Computed values

Ni3PdSi4 in I4mm was studied in DFT-r2SCAN, where its E_form equals -0.38 eV per atom.
Ti₃Zr₃Ge₂Si in P-62m was studied in DFT-PBEsol, where its E_form equals -0.85 eV per atom.
Bi₈Pd₃Pt in R-3 was studied in optB86b-vdW (remark: doubtful: it includes the strain energy of another functional's geometry), where its E_form equals -0.20 eV per atom.
A sheet of Ca2MnI6 in R-3 (1 layer) was studied in r²SCAN+rVV10, where its E_form equals -1.71 eV per atom.
AuBa₄PSeS in Pm was studied in DFT-r2SCAN, where its E_form equals -1.68 eV per atom.
Within SevenNet-l3i5 (machine-learned potential), FeMnV₆Zr in Cm is found to have an E_form of -0.10 eV per atom.
NiTaSi in R-3m was studied in DFT-HSE06 (remark: doubtful: it includes the strain energy of another functional's geometry), where its E_form equals -0.19 eV per atom.
Within vdW-DF2, GaCrS₃ in Cmc2₁ is found to have an E_form of -0.82 eV per atom.
Within DFT-r2SCAN, Sn₄Mn₆LaGe₂ in P6/mmm (remark: doubtful) is found to have an E_form of -0.24 eV per atom.
Within DFT-PBEsol, MoWTi₂C₄ in C2/m is found to have an E_form of -0.53 eV per atom.
Within DFT-r2SCAN, InTi₃O in Cmcm is found to have an E_form of -1.29 eV per atom.
Within DFT-PBEsol, Ti₃S in Cmcm is found to have an E_form of -0.95 eV per atom.
InKGe₂O₆ in C2/c was studied in DFT (LDA) (remark: doubtful: it includes the strain energy of another functional's geometry), where its E_form equals -1.99 eV per atom.
Within DFT (LDA), Bi₂Sb₂STe₅ in P2/m (remark: doubtful: it includes the strain energy of another functional's geometry) is found to have an E_form of -0.17 eV per atom.
ScPd2In7 in I4/mmm was studied in DFT-PBEsol, where its E_form equals -0.41 eV per atom.
andalusite (Al₂SiO₅) was studied in mBEEF (remark: doubtful: it includes the strain energy of another functional's geometry), where its E_form equals -3.26 eV per atom. As measured, it has a formation enthalpy of -2592 kJ/mol (298 K, NIST-JANAF thermochemical tables).
Within MACE-MPA-0 (machine-learned potential), Ti2VTa3Ge3 in Amm2 is found to have an E_form of -0.45 eV per atom.
Ag₂CaLi₂P₂ in R-3m was studied in DFT-PBEsol, where its E_form equals -0.65 eV per atom.
Sn₂Zn₂CaBa in Imm2 was studied in optB88-vdW (remark: doubtful: it includes the strain energy of another functional's geometry), where its E_form equals -0.52 eV per atom.
Ni₅ZrSc₄ in P4/mmm was studied in r²SCAN+rVV10, where its E_form equals -0.45 eV per atom.
In₄PdSr in Cmcm was studied in DFT (LDA), where its E_form equals -0.54 eV per atom.
SnBe₂SiP₄ in I-4 was studied in DFT (LDA) (remark: doubtful: it includes the strain energy of another functional's geometry), where its E_form equals -0.30 eV per atom.
Al₃Zr₂Sc in Imma was studied in PET-OMAD-S (machine-learned potential), where its E_form equals -0.46 eV per atom.
wurtzite-stannite Cu₂MgSiS₄ was studied in DFT-r2SCAN, where its E_form equals -0.86 eV per atom.